Simulation summary

In experiments on Ba2TiO4 (P21/c), the density is 5.3 g/cm³ (pycnometric). With hybrid DFT (HSE06), we obtain for Ba2TiO4 in P21/c a calculated smallest valence-to-conduction band separation at the same k-point of 5.88 eV, a bandgap calculated with spin–orbit coupling (SOC) of 5.76 eV, a theoretical density of 5.15 g/cm3 and a signed distance to the hull of all other phases (positive above) of -41 meV/atom.
Calculations on Sr2CuO2Br in R-3m, rhombohedral with hybrid DFT (HSE06) yield a calculated smallest valence-to-conduction band separation at the same k-point of 4.23 eV and a bandgap calculated with spin–orbit coupling (SOC) of 4.14 eV.
With hybrid DFT (HSE06), we obtain for Mg2InSbN4 in Pc, monoclinic a calculated smallest valence-to-conduction band separation at the same k-point of 2.37 eV and a bandgap calculated with spin–orbit coupling (SOC) of 2.37 eV.
Measurements on Lu2Si2O7 (C2/m) find an optical gap of 7.15 eV (10 K, exciton peak in synchrotron VUV luminescence excitation) and a density of 6.23 g/cm³ (thortveitite type, monoclinic). With hybrid DFT (HSE06), we obtain for C-type Lu2Si2O7 a calculated smallest valence-to-conduction band separation at the same k-point of 6.51 eV, a bandgap calculated with spin–orbit coupling (SOC) of 6.51 eV, a theoretical density of 6.20 g/cm3 and a signed distance to the hull of all other phases (positive above) of -19 meV/atom.